fergusonite YNbO4 by PBEsol -> ρ 5.632 g cm⁻³, mean nearest-neighbour (NN) spacing 1.951 Å, unit-cell parameter a 6.998 Å, b-axis lattice constant 10.91 Å, unit-cell parameter c 5.057 Å, conventional-cell β 131.3 degrees; vs measured: density = 5.52 g/cm³, a = 7.645, b = 10.999, c = 5.317 Å (structure refinement by Weitzel & Schröcke, on the paper's own axes)
CoCu3Sn4 (space group P4/mmm, #123) by r2SCAN -> ρ 8.570 g cm⁻³, mean nearest-neighbour (NN) spacing 2.818 Å, unit-cell parameter a 3.154 Å, unit-cell parameter c 14.11 Å, mean distance between the tin site and the 14 closest atoms 3.031 Å
TiTaFePt (space group F-43m) by r2SCAN -> ρ 12.99 g cm⁻³, mean nearest-neighbour (NN) spacing 2.711 Å, unit-cell parameter a 6.260 Å, mean distance between the platinum site and the 8 closest atoms 2.711 Å
Zn2Hf7O16 (space group R-3) by r2SCAN -> ρ 9.327 g cm⁻³, mean nearest-neighbour (NN) spacing 2.025 Å, unit-cell parameter a 6.272 Å, unit-cell parameter c 25.66 Å, mean distance between the zinc site and the 8 closest atoms 2.497 Å
Cu2ZnZrS4 (space group Pmn21, #31) by HSE06 -> ρ 4.204 g cm⁻³, mean nearest-neighbour (NN) spacing 2.345 Å, unit-cell parameter a 7.776 Å, b-axis lattice constant 6.628 Å, unit-cell parameter c 6.314 Å, mean distance between the zirconium site and the 4 closest atoms 2.425 Å
Ba2ZrBiO6 (space group P21/c, #14) by PBEsol -> ρ 7.186 g cm⁻³, mean nearest-neighbour (NN) spacing 2.218 Å, unit-cell parameter a 6.062 Å, b-axis lattice constant 6.021 Å, unit-cell parameter c 10.42 Å, conventional-cell β 125.4 degrees
PNO2H6 (space group C2/m, #12) by rev-vdW-DF2 -> ρ 1.595 g cm⁻³, mean nearest-neighbour (NN) spacing 1.372 Å, b-axis lattice constant 5.303 Å, unit-cell parameter c 4.416 Å, conventional-cell β 100.9 degrees; vs measured: PNO2H6 (Cmme): density = 1.634 g/cm³ (298 K)
CrHgO2 (space group R-3m, #166) by r2SCAN -> ρ 8.905 g cm⁻³, mean nearest-neighbour (NN) spacing 2.112 Å, unit-cell parameter a 2.935 Å, unit-cell parameter c 21.34 Å, mean distance between the mercury site and the 2 closest atoms 2.581 Å
Pb3Ge7 (space group I-4m2, #119) by r2SCAN -> ρ 6.706 g cm⁻³, mean nearest-neighbour (NN) spacing 2.597 Å, unit-cell parameter a 3.967 Å, unit-cell parameter c 35.56 Å, mean distance between the lead site and the 4 closest atoms 3.116 Å
Mn4Se2STe (space group I-42m, #121) by r2SCAN (remark: not the ground state) -> ρ 4.210 g cm⁻³, mean nearest-neighbour (NN) spacing 2.519 Å, unit-cell parameter a 5.973 Å, unit-cell parameter c 11.88 Å, mean distance between the manganese site and the 4 closest atoms 2.586 Å
CaY3In8 (space group R3m, #160) by r2SCAN -> ρ 6.659 g cm⁻³, mean nearest-neighbour (NN) spacing 3.157 Å, unit-cell parameter a 6.011 Å, unit-cell parameter c 29.30 Å, mean distance between the indium site and the 6 closest atoms 3.000 Å
TaVW2 (space group Fm-3m, #225) by r2SCAN -> ρ 15.83 g cm⁻³, mean nearest-neighbour (NN) spacing 2.733 Å, unit-cell parameter a 6.313 Å, mean distance between the vanadium site and the 8 closest atoms 2.733 Å
Co4Pd3Ir (space group Immm, #71) by r2SCAN -> ρ 11.90 g cm⁻³, mean nearest-neighbour (NN) spacing 2.566 Å, unit-cell parameter a 3.756 Å, b-axis lattice constant 3.821 Å, unit-cell parameter c 14.53 Å, mean distance between the iridium site and the 12 closest atoms 2.698 Å
AgCd (space group Pm-3m), +1.5% biaxial strain in the (001) plane by r2SCAN -> ρ 9.725 g cm⁻³, mean nearest-neighbour (NN) spacing 2.903 Å, minimum distance from Cd to its nearest neighbors 2.903 Å, largest Cd–ligand distance in the first coordination shell 2.903 Å, out-of-plane strain ε⊥ for the (001) orientation -2.847 %
FePt4Ni2Pd (space group Pm, #6) by r2SCAN -> ρ 15.75 g cm⁻³, mean nearest-neighbour (NN) spacing 2.628 Å, unit-cell parameter a 4.644 Å, b-axis lattice constant 2.733 Å, unit-cell parameter c 8.984 Å, conventional-cell β 101.5 degrees
FeV2S6 (space group C2/m) by rev-vdW-DF2 -> ρ 3.850 g cm⁻³, mean nearest-neighbour (NN) spacing 2.266 Å, unit-cell parameter a 14.78 Å, b-axis lattice constant 3.167 Å, unit-cell parameter c 6.915 Å, conventional-cell β 111.1 degrees